{"formula": "ScVAl4", "sg": "F-43m", "xc": "r2SCAN", "largest atomic moment [μB]": 1.82, "magnetisation [T]": 0.12, "size of the spin polarisation at Fermi level [%]": 19, "lead of parallel spins over the best other order [meV per magnetic atom]": 12}
{"formula": "LaCo2As2", "sg": "I4/mmm, no. 139", "xc": "PBE", "largest atomic moment [μB]": 0.79, "magnetisation [T]": 0.22, "size of the spin polarisation at Fermi level [%]": 3, "measured": "saturation moment per atom = 0.2 μB (single crystal, 2 K, magnetization against field)"}
{"formula": "Mn2OsSi", "sg": "F-43m", "xc": "r2SCAN", "largest atomic moment [μB]": 3.05, "magnetisation [T]": 0.48, "size of the spin polarisation at Fermi level [%]": 100}
{"formula": "ZrMnCu2Be2", "sg": "Cmmm", "xc": "r2SCAN", "largest atomic moment [μB]": 3.33, "magnetisation [T]": 0.00, "size of the spin polarisation at Fermi level [%]": 0.0, "lead of parallel spins over the best other order [meV per magnetic atom]": -99.1}
{"formula": "Fe2O2BrF", "sg": "P2_1/m, no. 11", "xc": "r2SCAN+rVV10", "largest atomic moment [μB]": 3.78, "magnetisation [T]": 0.00, "lead of parallel spins over the best other order [meV per magnetic atom]": -187}
{"formula": "infinite-layer SrCuO2", "sg": "P4/mmm", "xc": "r2SCAN", "largest atomic moment [μB]": 0.46, "magnetisation [T]": 0.00, "lead of parallel spins over the best other order [meV per magnetic atom]": -30}
{"formula": "La2FeAlO6", "sg": "P2_1/c, no. 14", "xc": "r2SCAN+U", "largest atomic moment [μB]": 4.00, "magnetisation [T]": 0.00, "lead of parallel spins over the best other order [meV per magnetic atom]": -12}
{"formula": "GdPtAs", "sg": "P-6m2, no. 187", "xc": "r2SCAN", "largest atomic moment [μB]": 7.09, "magnetisation [T]": 1.35, "size of the spin polarisation at Fermi level [%]": 11, "lead of parallel spins over the best other order [meV per magnetic atom]": 18}
{"formula": "CuNb4N5", "sg": "P-6m2, no. 187", "xc": "r2SCAN", "remark": "the magnetic order is undecided", "largest atomic moment [μB]": 0.18, "magnetisation [T]": 0.10, "size of the spin polarisation at Fermi level [%]": 17, "lead of parallel spins over the best other order [meV per magnetic atom]": 4}
{"formula": "Fe2(NH3)2S3", "sg": "R32, no. 155", "xc": "r2SCAN", "largest atomic moment [μB]": 3.34, "magnetisation [T]": 0.00, "lead of parallel spins over the best other order [meV per magnetic atom]": -542.4}
{"formula": "Mn2Ir4P", "sg": "I4/mmm, no. 139", "xc": "r2SCAN", "largest atomic moment [μB]": 3.44, "magnetisation [T]": 0.00, "size of the spin polarisation at Fermi level [%]": 0.0, "lead of parallel spins over the best other order [meV per magnetic atom]": -211}
{"formula": "CsLi2FeF6", "sg": "I4mm, no. 107", "xc": "r2SCAN+U", "largest atomic moment [μB]": 3.99, "magnetisation [T]": 0.00, "lead of parallel spins over the best other order [meV per magnetic atom]": -108}
{"formula": "Cs3NiO2(O2)", "sg": "P-1, no. 2", "xc": "r2SCAN+U", "remark": "the magnetic order is undecided", "largest atomic moment [μB]": 0.74, "magnetisation [T]": 0.06, "lead of parallel spins over the best other order [meV per magnetic atom]": 14}
{"formula": "Y12Ni2Zn5", "sg": "Immm, no. 71", "xc": "r2SCAN", "largest atomic moment [μB]": 0.21, "magnetisation [T]": 0.00, "size of the spin polarisation at Fermi level [%]": 0.0, "lead of parallel spins over the best other order [meV per magnetic atom]": -5}
{"formula": "BaSr2Fe2N4", "sg": "Immm, no. 71", "xc": "r2SCAN", "largest atomic moment [μB]": 1.76, "magnetisation [T]": 0.00, "lead of parallel spins over the best other order [meV per magnetic atom]": -321}
{"formula": "Li2MnSe2", "sg": "Pmma, no. 51", "xc": "r2SCAN+rVV10", "largest atomic moment [μB]": 4.12, "magnetisation [T]": 0.00, "lead of parallel spins over the best other order [meV per magnetic atom]": -304}